Computed values

ZrNb3Si4 (space group Pm), at 2 GPa by DFT (LDA) -> average volume per atom 15.3 A^3/atom
hexagonal CdTe by PET-OMAD-S (machine-learned potential) -> average volume per atom 34.3 A^3/atom [observed: CdTe (F-43m): volume = 34.01 Å³/atom (diffraction)]